{"compound": "GaSe", "space_group": "P-6m2", "system": "sheet, 1 layer", "method": "HSE06@PBE", "VBM depth below vacuum [eV]": 6.28, "observed": "GaSe (P-6m2): ionisation energy 5.4 eV (ultraviolet photoemission in ultrahigh vacuum)"}